Computed values

Calculations on Ba2WMoO6 (Fm-3m) (no spin) with DFT (r2SCAN) yield a formation enthalpy of -2.62 eV/atom.
With DFT-PBEsol, we obtain for rhombohedral CLu2Te (R-3m) a formation enthalpy of -0.90 eV/atom.
Calculations on FeTa4Te4 (Ibam) with r2SCAN+rVV10 yield a formation enthalpy of -0.38 eV/atom.
Calculations on BaIn2Te4 (I422) with r2SCAN+rVV10 yield a formation enthalpy of -0.95 eV/atom.
Calculations on K3CrO4 (I-42m) with DFT (r2SCAN) yield a formation enthalpy of -1.98 eV/atom.
With DFT (r2SCAN), we obtain for ν-DyBO3 (P-1) a formation enthalpy of -3.37 eV/atom.
With r2SCAN+rVV10, we obtain for cubic perovskite Cl3CsPb a formation enthalpy of -1.81 eV/atom.
Calculations on orthorhombic CoFO (Pnma) (non-spin-polarized) with r2SCAN+U yield a formation enthalpy of -1.45 eV/atom.
With DFT (r2SCAN), we obtain for monoclinic OsRe3ScSi2 (P2/m) a formation enthalpy of -0.48 eV/atom.
With DFT-PBE, we obtain for NdPtGe (I41md) a formation enthalpy of -1.04 eV/atom.
With DFT (r2SCAN), we obtain for monoclinic Co2S3 (C2/m) a formation enthalpy of -0.38 eV/atom. Measurements on Co2S3 (phase not stated) find a formation enthalpy of -51 kcal/mol (298 K).
Calculations on NaSrBr3 (R-3) with r2SCAN+rVV10 yield a formation enthalpy of -2.13 eV/atom.
Calculations on HTT La2NiO4 with DFT (r2SCAN) yield a formation enthalpy of -2.96 eV/atom.
Calculations on monoclinic B2ErNi2 (C2/c) with DFT-PBE yield a formation enthalpy of -0.42 eV/atom.
With hybrid DFT (HSE06), we obtain for ferroelectric LiO3Ta a formation enthalpy of -2.80 eV/atom. Measurements on LiO3Ta (R3c) find a formation enthalpy of -1416 kJ/mol (rhombohedral, powder, 298 K, oxide melt solution calorimetry with thermochemical cycle).
With r2SCAN+U, we obtain for orthorhombic CsMnO4 (Pnma) a formation enthalpy of -1.40 eV/atom.
Calculations on chalcocyanite (CuO4S) with r2SCANh yield a formation enthalpy of -1.28 eV/atom. Experiment gives it a formation enthalpy of -184.36 kcal/mol, or -1.3324 eV/atom (chalcocyanite).
With DFT (r2SCAN), we obtain for tetragonal O4SnW (I41/amd) a formation enthalpy of -1.90 eV/atom. In the lab, O4SnW (phase not stated) shows a formation enthalpy of -1163 kJ/mol (298 K).
With DFT (r2SCAN), we obtain for monoclinic SiSr (P21/c) a formation enthalpy of -0.47 eV/atom. Measurements on SiSr (Cmcm) find a formation enthalpy of -103.4 kJ/mol (powder, 298 K, Knudsen effusion mass spectrometry and weight loss).
With DFT (r2SCAN), we obtain for orthorhombic BeH4Na2 (Fddd) a formation enthalpy of -0.28 eV/atom.
Calculations on Zr4NiPd (I422) with DFT (r2SCAN) yield a formation enthalpy of -0.38 eV/atom.
With DFT-PBE, we obtain for tetragonal B4CoCr5 (P4/m) (non-spin-polarized) a formation enthalpy of -0.42 eV/atom.
Calculations on cubic Ba6MgO2Sn (Fm-3m) with r2SCAN+rVV10 yield a formation enthalpy of -1.39 eV/atom.
Calculations on orthorhombic As2HfRb2 (Ibam) with DFT-PBE yield a formation enthalpy of -0.66 eV/atom.
With DFT (r2SCAN), we obtain for tetragonal Co8Fe4La (I4/mmm) a formation enthalpy of -0.04 eV/atom.
With DFT (r2SCAN), we obtain for fluorite-type GdH2 a formation enthalpy of -0.74 eV/atom. When GdH2 (Fm-3m) is measured, the formation enthalpy is -47.59 kcal/mol (dissociation pressure).
Calculations on hexagonal Ir7Sn6 (P-62m) with DFT-PBE yield a formation enthalpy of -0.12 eV/atom.
Calculations on KNi2TeS (I4mm) with DFT (r2SCAN) yield a formation enthalpy of -0.61 eV/atom.
Calculations on monoclinic F13Fe4 (C2) with r2SCAN+U yield a formation enthalpy of -2.43 eV/atom.
Calculations on KB5C (P4/mmm) with DFT (r2SCAN) yield a formation enthalpy of -0.14 eV/atom.
With DFT-PBE, we obtain for orthorhombic NdPtSn (Pnma) a formation enthalpy of -1.03 eV/atom.
With hybrid DFT (HSE06), we obtain for ilmenite-type ZnGeO3 (R-3) a formation enthalpy of -1.64 eV/atom.